DFT (LDA) predicts that monoclinic C₆H₈N₂S₂ [P2₁/c] (at p = 4.5 GPa) has a calculated smallest direct gap of 1.409 eV.
GW (G0W0 from r2SCAN) gives orthorhombic BaSi₂ (+3.6% biaxial strain parallel to (100), zero out-of-plane strain) a calculated smallest direct gap of 1.649 eV. When BaSi2 (Pnma) is measured, the smallest direct gap is 1.39 eV (film, 500 nm, 295 K, direct absorption edge from photocurrent spectrum).
DFT-HSE06 gives monoclinic Ge₆SSe₄Te [Cm] (at p = 1.5 GPa) a calculated smallest direct gap of 0.566 eV.
GW (G0W0 from HSE06) gives monoclinic Ag₄C₄N₄Te₃S [Pm] (+3% equibiaxial strain in (001)) a calculated smallest direct gap of 3.297 eV and a median energy of the optical transitions of 7.164 eV.
DFT (LDA) predicts that orthorhombic ZnSnSCl₂ [Cmcm] (uniaxial [001] strain of +0.8%) has a calculated smallest direct gap of 2.446 eV.
DFT-r2SCAN gives monoclinic magnesium zinc cadmium oxide (Mg₄ZnCdO₆) [C2] a calculated smallest direct gap of 2.968 eV.
DFT-HSE06 gives SnSi3 [P-4m2] (on the lattice of GeSi3) (remark: doubtful) a calculated smallest direct gap of 0.313 eV.
DFT-r2SCAN gives rhombohedral ZnGaAsS [R3m] a calculated smallest direct gap of 1.491 eV.
SOGGA11 predicts that C4H2N10O7 [Pc] (at 3 GPa) has a calculated smallest direct gap of 2.148 eV.
M06-SX predicts that triclinic ZnAs₂F₁₂ [P1̄] has a calculated smallest direct gap of 7.756 eV.
evGW0@PBEsol predicts that trigonal barium lead telluride (BaPb₂Te₃) [P3̄m1] (-1% equibiaxial strain in (0001)) has a calculated smallest direct gap of 1.791 eV and a median energy of the optical transitions of 3.374 eV.
DFT-PBEsol predicts that BeCd3S2Se2 [R3m] has a calculated smallest direct gap of 0.790 eV.
GW (G0W0 from PBE) predicts that tetragonal calcium carbide (CaC₂) [I4/mmm] has a calculated smallest direct gap of 4.157 eV.
DFT-HSE06 predicts that La3Ag3Sb4 [I-43d] has a calculated smallest direct gap of 0.905 eV.
mBEEF gives tetragonal sodium nickel oxide (Na₃NiO₂) [P4₂/mnm] (AFM stacking of FM (001) layers) a calculated smallest direct gap of 1.297 eV.
evGW0@r2SCAN gives C2H4N2Se2 [P21/c] a calculated smallest direct gap of 4.069 eV.